At the DFT-PBEsol level, Hf3SnO8 in I-42m (remark: doubtful: it includes the strain energy of another functional's geometry) shows a heat of formation of -3.12 eV per atom.

According to MACE-MPA-0 (machine-learned potential), hexagonal Lu2ScAlO6 (lutetium scandium aluminum oxide) in P-6m2 (remark: without LO-TO splitting) has a maximum zone-center phonon frequency (no LO-TO splitting) of 783 cm^-1.

According to PET-MAD-S 1.6 (machine-learned potential), β-GaAlO3 in C2/m (+2.4% biaxial strain in the (010) plane, other dimensions held) has an energy difference ΔE with respect to the unstrained lattice of 16.25 meV per atom and an average in-plane stress (tensile positive) of 10.48 GPa.

At the r2SCAN+rVV10 level, CSiGe2 in R3m shows a density of states within about 0.2 eV of the Fermi energy of 0.094 states/eV per atom.

According to DFT-PBE, rhombohedral Hf4C3N in R-3m ((0001)-plane biaxial strain: +0.5%) has a perpendicular strain ε_⊥ along the (0001) normal of -0.252 %.

At the GFN1-xTB (tight binding) level, monoclinic GeSi3 in P21/m shows a V/N of 22.5 Å^3/atom.

At the DFT-PBEsol level, monoclinic Si2GeN4 in P21/m ((100) biaxial strain, ε_∥ = +2.4%, ε_⊥ = 0) shows a hole eff. mass (directional harmonic avg.) of 1.121 mₑ, an energy difference ΔE with respect to the unstrained lattice of 20.27 meV per atom and an average in-plane stress (tensile positive) of 11.87 GPa.

At the SCAN level, V3MoO6 in R3 shows a density of states within about 0.2 eV of the Fermi energy of 0.614 states/eV per atom, a near-E_F spin polarization of 39.79 % and a maximum site-projected spin moment of 1.786 Bohr magnetons.

At the SCAN level, a free-standing 2D crystal of GST124 (remark: doubtful) shows an E_vac − E_VBM of 4.68 eV.

According to MACE-MPA-0 (machine-learned potential), rhombohedral LaYGa2O6 (lanthanum yttrium gallium oxide) in R32 has a V/N of 11.8 Å^3/atom.

According to rigid-ion Morse (force field), rhombohedral Mg4MnO5 (magnesium manganese oxide) in R-3m (ε_[0001] = -1.6%, uniaxial) has an energy difference ΔE with respect to the unstrained lattice of 1.933 meV per atom and a σ_uniaxial (tensile > 0) of -3.888 GPa.

According to DFT (LDA), tetragonal PbCd4S4Se in I-4m2 ((100)-plane biaxial strain: -1.5%) has an energy difference ΔE with respect to the unstrained lattice of 3.133 meV per atom and an average in-plane stress (tensile positive) of -1.155 GPa.

At the DFT-PBEsol level, orthorhombic KLaTi2O6 (potassium lanthanum titanium oxide) in Pmm2 (sheared by +3.6% between the [001] and [010] axes) shows a mean nearest-neighbour (NN) spacing of 2.082 angstrom, a shortest O nearest-neighbour distance of 1.903 angstrom and a d_max from O to its first coordination shell of 1.999 angstrom.

At the rev-vdW-DF2 level, AsI3 in R-3 (at 4 GPa) shows a V/N of 31.6 Å^3/atom. When AsI3 (R-3) at ambient pressure is measured, the volume is 40.19 Å³/atom (diffraction).

At the r2SCAN+D3(BJ) level, aluminum nitride shows a static relative permittivity of 8.1. In the lab, it shows a static permittivity of 9.14 (wurtzite, 300 K, reflectivity).

At the vdW-DF2 level, trigonal SnReS4 (tin rhenium sulfide) in P3m1 (external pressure of 0.5 GPa) shows a net magnetization of 0.14 μB per atom.

At the PET-MAD-S 1.6 (machine-learned potential) level, orthorhombic MgZnO2 (magnesium zinc oxide) in Pmn21 ((001)-plane biaxial strain: +0.8%) shows a V/N of 11.9 Å^3/atom.

At the AM05 level, a sheet of PdTaNbS6 shows a theoretical E_gap of 0.00 eV.

At the vdW-DF-cx level, zinc-blende GaAs in F-43m (+2% uniaxial strain along [111]) shows a V/N of 23.9 Å^3/atom. Experimentally, unstrained GaAs (F-43m) has a volume of 22.59 Å³/atom (diffraction).

At the DFT-PBE level, LaSi2TaO8 in I-4m2 (at 2.5 GPa) shows a V/N of 11.9 Å^3/atom.

At the PW91 level, orthorhombic NbZrTi2Si8 (niobium zirconium titanium silicide) in Amm2 (remark: doubtful: it includes the strain energy of another functional's geometry) shows a heat of formation of -0.51 eV per atom.

At the SevenNet-0 (machine-learned potential) level, In2O3 in C2/m shows a V/N of 12.8 Å^3/atom. When In2O3 (R-3c) is measured, the volume is 12.61 Å³/atom (diffraction).

According to LAK, rhombohedral MgRuO3 (magnesium ruthenium oxide) in R-3 (remark: doubtful: the average over energy may be far from the value at the Fermi level itself, and can even change the other way) has a density of states within about 0.2 eV of the Fermi energy of 0.682 states/eV per atom.

At the r2SCAN+rVV10 level, hexagonal Bi2Si3O9 in P63/m (remark: doubtful: it includes the strain energy of another functional's geometry) shows a heat of formation of -2.52 eV per atom.

At the PW91 level, orthorhombic InCrO3 (indium chromium oxide) in Pna21 shows an electron effective mass of 0.34 mₑ.

According to DFT-r2SCAN, rhombohedral In5N2As3 in R3m (under uniaxial strain of +1.6% in the [0001] direction, other dimensions fixed) has a density of states within about 0.2 eV of the Fermi energy of 0.132 states/eV per atom.

At the DFT-PBE level, orthorhombic WV3O8 (tungsten vanadium oxide) in Pmmm (sheared by +2.25% between the [010] and [001] axes) shows a net magnetization of 0.35 μB per atom.

According to DFT-PBE, alpha-aluminum arsenate has a lattice parameter along the a axis of 5.137 angstrom, a c-axis length of 11.48 angstrom, a crystal density of 3.150 g cm⁻³, a mean nearest-neighbour (NN) spacing of 1.720 angstrom, a shortest As nearest-neighbour distance of 1.708 angstrom and a d_max from As to its first coordination shell of 1.712 angstrom. When it is measured, a = 5.06 Å and the density is 3.359 g/cm³ (trigonal).

According to DFT-PBEsol, a free-standing 2D crystal of ZrHfP2Cl2 has a theoretical E_gap of 1.95 eV.

According to PET-OMat-S (machine-learned potential), a sheet of HfTi2Se6 (+1.2% uniaxial strain in its plane, at right angles to a shortest lattice vector) has an energy difference ΔE with respect to the unstrained lattice of 1.020 meV per atom and a uniaxial stress (tension positive) of 0.690 N/m.

At the DFT-PBE level, orthorhombic ZnIn2S2Se2 in Cmm2 shows a theoretical E_gap of 0.90 eV.

According to DFT-r2SCAN, cubic intermetallic Pt2AgCu in Fm-3m (remark: doubtful: it includes the strain energy of another functional's geometry) has a heat of formation of 0.09 eV per atom.